Computed values

## triclinic C₇H₃OClF₂ (No. 2)
HSE06 results
calculated least direct gap: 3.87 eV
calculated band gap with spin-orbit coupling: 3.83 eV

## Li3GaP2 (Ibam)
HSE06 results
calculated least direct gap: 1.40 eV
calculated band gap with spin-orbit coupling: 1.04 eV
experiment: Li3GaP2 (Cmce): band gap = 2.18 eV (powder, UV-Vis reflectance)

## C8H13ClN4O3 (C2)
HSE06 results
calculated least direct gap: 5.88 eV
calculated band gap with spin-orbit coupling: 5.80 eV

## FeIn2Te4 (I-4)
HSE06 results
calculated least direct gap: 1.95 eV
calculated band gap with spin-orbit coupling: 1.60 eV

## monoclinic LiBaBiSe₃ (No. 11)
r²SCAN+rVV10 results
calculated least direct gap: 1.80 eV
calculated band gap with spin-orbit coupling: 1.23 eV

## triclinic C₂₀H₂₆N₄O₆S₂ (No. 2)
HSE06 results
calculated least direct gap: 3.02 eV
calculated band gap with spin-orbit coupling: 3.02 eV

## triclinic C₁₀H₁₂Cl₂CuN₄O₂ (No. 2)
HSE06 results
calculated least direct gap: 3.35 eV

## cubic Y₂Ni₂O₇ (No. 227)
HSE06 results
calculated least direct gap: 1.82 eV
calculated band gap with spin-orbit coupling: 1.82 eV

## tetragonal CsAs₄F₁₃ (No. 82)
HSE06 results
calculated least direct gap: 7.09 eV
calculated band gap with spin-orbit coupling: 6.85 eV

## Li2AcInS4 (I-42m)
HSE06 results
calculated least direct gap: 3.91 eV
calculated band gap with spin-orbit coupling: 3.43 eV
calculated least direct gap with spin-orbit coupling: 3.84 eV

## Y3CmS6 (P21/m)
r²SCAN results
calculated least direct gap: 1.49 eV

## MgZnO2 (Pmc21)
GW (G0W0 from r²SCAN) results
calculated least direct gap: 4.71 eV
quasiparticle weight at valence top: 0.77
quasiparticle weight at conduction bottom: 0.84
calculated band gap with spin-orbit coupling: 4.70 eV
calculated least direct gap with spin-orbit coupling: 4.70 eV
experiment: MgZnO2 (alloy, P63mc): band gap = 4.5 eV (film)

## trigonal PbAlSbO₆ (No. 163)
r²SCAN results
calculated least direct gap: 1.02 eV
calculated band gap with spin-orbit coupling: 0.95 eV

## Ag2HgSnTeS3 (Cm)
HSE06 results
calculated least direct gap: 0.66 eV
calculated band gap with spin-orbit coupling: 0.65 eV
calculated least direct gap with spin-orbit coupling: 0.65 eV

## monoclinic C₁₆H₁₆ClNO₃S (No. 4)
r²SCAN+rVV10 results
calculated least direct gap: 3.25 eV

## Cs2UNp2S6 (C2/m)
HSE06 results
calculated least direct gap: 1.73 eV

## triclinic BaSr₂CuF₈ (No. 2)
HSE06 results
calculated least direct gap: 5.69 eV

## monoclinic FeTi(PO₄)₂ (No. 11)
HSE06 results
calculated least direct gap: 2.11 eV

## monoclinic Fe₂PtCl₈ (No. 12)
HSE06 results
calculated least direct gap: 2.95 eV
calculated band gap with spin-orbit coupling: 2.70 eV

## triclinic C₂H₁₈MgN₂O₁₂S₂ (No. 2)
HSE06 results
calculated least direct gap: 7.64 eV
calculated band gap with spin-orbit coupling: 7.54 eV

## rhombohedral Cs₃Sc₃PaSe₈ (No. 166)
r²SCAN+rVV10 results
calculated least direct gap: 0.28 eV
calculated band gap with spin-orbit coupling: 0.15 eV

## monoclinic C₆H₆S₅ (No. 14)
HSE06 results
calculated least direct gap: 2.91 eV
calculated band gap with spin-orbit coupling: 2.83 eV

## CaAgRhF6 (P42nm)
HSE06 results
calculated least direct gap: 3.85 eV
calculated band gap with spin-orbit coupling: 3.83 eV

## TiGeSe6 (C2/m)
HSE06 results
calculated least direct gap: 0.97 eV
calculated band gap with spin-orbit coupling: 0.90 eV